Simulation summary

hybrid DFT (HSE06) predicts that Bi$_{2}$SeS$_{2}$ (space group R-3m) has a calculated bandgap energy of 1.4 eV.

rev-vdW-DF2 gives ZnCdOF$_{2}$ (space group Cc) a crystallographic density D$_{x}$ of 5.72 g/cm3 and a formation energy ΔE$_{cp}$ relative to the most competing phases of 110 meV per atom.

DFT (r2SCAN) predicts that intermetallic Pt$_{3}$Cd (space group Cmmm) has a net magnetization of 0.0 Bohr magnetons per atom.

DFT (r2SCAN) gives ZnI$_{2}$O$_{6}$ (space group P2$_{1}$) a crystallographic density D$_{x}$ of 5.15 g/cm3, a formation energy ΔE$_{cp}$ relative to the most competing phases of -88 meV per atom and a cohesive energy per atom of 2.96 eV per atom. Experiment gives ZnI2O6 (phase not stated) a density of 5.063 g/cm³ (278 K).

hybrid DFT (HSE06) predicts that WSeS (space group P-3m1) has a calculated bandgap energy of 1.4 eV. As measured, WSeS (P3m1) has an optical gap of 1.89 eV (film, 1 layer, 4 K, reflectance contrast and photoluminescence).

optB86b-vdW gives NaSbTe$_{2}$ (space group R-3m) an enthalpy of formation of -0.5 eV per atom.

DFT (r2SCAN) predicts that thorium osmium silicide (ThOs$_{2}$Si$_{2}$) (space group I4/mmm) has an enthalpy of formation of -0.8 eV per atom.

DFT (r2SCAN) predicts that Ca4TiN4 (space group P-1) has an enthalpy of formation of -1.4 eV per atom.

r2SCAN+rVV10 predicts that technetium antimonide (TcSb) (space group Pnma) has a cell volume per atom of 18 Å³/atom.

a learned potential, Reuss's bound at 300 K, on a structure that the potential relaxed and DFT didn't gives Na2Sr2PbO5 (space group C2/m) a Reuss bulk modulus at 300 K from a machine-learning interatomic potential of 65.6 GPa.

DFT (r2SCAN) predicts that Li2PtH6 (space group Fm-3m) has an enthalpy of formation of -0.4 eV per atom.

DFT (r2SCAN) predicts that half-Heusler IrTiAs (space group F-43m) has a crystallographic density D$_{x}$ of 10.18 g/cm3, a formation energy ΔE$_{cp}$ relative to the most competing phases of -85 meV per atom and a cohesive energy per atom of 5.86 eV per atom.

DFT (r2SCAN) gives GeSeS (space group Cc) an optical dielectric constant calculated with r2SCAN of 5.78.

Boltzmann equation in PET-MAD, on a structure that the potential relaxed and DFT didn't, with K's mass set to 137.3 gives TaK$_{2}$SbO$_{6}$ (space group Fm-3m) (temperature: 300, grain: 20, mass of: K, mass: 137.3) an average lattice thermal conductivity at 300 K from the Boltzmann transport equation (machine-learned potential, mass of one element changed) of 17.10 W m-1 K-1, a phonon thermal conductivity κ$_{ph}$ in the best heat-conducting direction at 300 K with the mass of one atomic species altered (Boltzmann transport, machine learning interatomic potential) of 17.10 W m-1 K-1, a lattice thermal conductivity along the least conductive direction at 300 K (BTE, machine-learned potential, atomic mass of one element changed) of 17.10 W m-1 K-1, a lattice thermal conductivity anisotropy ratio κ$_{max}$/κ$_{min}$ at 300 K (BTE, machine-learned potential, one element's mass changed) of 1.00, an average isotopically pure lattice thermal conductivity at 300 K (BTE, machine-learning potential, atomic mass of one element changed) of 17.21 W m-1 K-1 and a MLIP-BTE average phonon linewidth normalized by frequency at 300 K with mass substitution on one element of 1.3 %.

DFT (r2SCAN) gives potassium tantalum niobium oxide (K$_{2}$TaNbO$_{6}$) (space group Cm) an electronic contribution to the dielectric constant of 4.89, a lowest zone-centre optical mode frequency of 80 cm⁻¹, a highest Γ-point phonon frequency including LO–TO splitting of 837 cm⁻¹, a wavenumber of the lowest infrared-active vibration of 80 cm⁻¹ and a static birefringence of 1.94.

r2SCAN+D4 gives AsTeI (space group P3m1) a cell volume per atom of 32 Å³/atom.

linear response in PBEsol gives lithium copper silicide (LiCu$_{2}$Si) (space group Fm-3m) an electron-phonon mass enhancement parameter λ of 0.27.

DFT (r2SCAN) predicts that LaB2N3 (space group Cm) has an enthalpy of formation of -1.5 eV per atom.

DFT-PBE gives yttrium telluride (YTe$_{5}$) (space group P4/nmm) a calculated bandgap energy of 0.0 eV.

DFT (r2SCAN) gives Ti$_{5}$ON$_{4}$ (space group I4/mmm) a cell volume per atom of 10 Å³/atom.

DFT (r2SCAN) gives brannerite V$_{2}$CdO$_{6}$ a cell volume per atom of 12 Å³/atom. Experiment gives V2CdO6 (C2/m) a volume of 12.01 Å³/atom (diffraction).

the Bethe-Salpeter equation (on r2SCAN's bands) gives NbOCl2 (space group C2) a Bethe-Salpeter binding energy E$_{b}$ of the first singlet exciton of 0.808 eV and an E(S$_{1}$) − E(T$_{1}$) of 296.4 meV.

DFT (r2SCAN) gives RbClO4 (space group Pnma) a calculated bandgap energy of 6.5 eV.

Boltzmann equation in r2SCAN gives CsZn4As3 (space group P4/mmm) (temperature: 300) a directionally averaged lattice thermal conductivity κ$_{L}$ at 300 K from the r2SCAN phonon BTE of 1.52 W m-1 K-1, a smallest principal value of the lattice thermal conductivity tensor at 300 K from the Boltzmann transport equation with r²SCAN of 0.60 W m-1 K-1 and an anisotropy factor κ$_{lat}$(max)/κ$_{lat}$(min) at T = 300 K from the BTE with the r2SCAN meta-GGA of 3.28.

r2SCAN with spin-orbit coupling gives Cd2SnSiAs4 (space group I-4) a r2SCAN Rashba coefficient α$_{R}$ at the valence band maximum of 0.22 eV Å and a valley splitting Δ$_{v}$ of the valence band edge at the r²SCAN level of 0.000 meV.

DFT (r2SCAN) gives BaNb2O5 (space group Pmma) a net magnetization of 0.0 Bohr magnetons per atom.

DFT (r2SCAN) predicts that rocksalt SrTe (space group Fm-3m) has a static dielectric constant ε$_{0}$ of 10.

HSE06+D3 gives Tl4I3Br (space group Pm-3m) a calculated smallest valence-to-conduction band separation at the same k-point of 2.05 eV, a crystallographic density D$_{x}$ of 6.72 g/cm3 and a formation energy ΔE$_{cp}$ relative to the most competing phases of 30 meV per atom.

DFT-PBEsol predicts that Sb$_{2}$Se$_{2}$S (space group P2$_{1}$/m) has a net magnetization of 0.0 Bohr magnetons per atom.

phonons alone in PBEsol, with the spins held in order, at 300 K gives D019 Fe$_{3}$Ge an electronic mean free path ℓ (300 K, phonon scattering only) of 8.9 nm and an intrinsic (phonon-limited) resistivity ρ at 300 K of 19.37 μΩ-cm.

hybrid DFT (HSE06) gives Sb$_{2}$O$_{3}$ (space group Iba2) a calculated smallest valence-to-conduction band separation at the same k-point of 3.32 eV. Measurements on Sb2O3 (orthorhombic, Pccn) find an optical gap of 3.3 eV.

DFT (r2SCAN) predicts that Ge2SiSe4 (space group Pc) has a m$_{e}$* of 0.86 m_e.